{"compound": "Ga2Li3", "space_group": "#166", "experiment": "volume = 15.30 Å³/atom (diffraction)", "method": "DFT-r2SCAN", "mean atomic volume [Å³ per atom]": 14.9}
{"compound": "ZnV3", "space_group": "#223", "method": "DFT-r2SCAN", "mean atomic volume [Å³ per atom]": 13.9}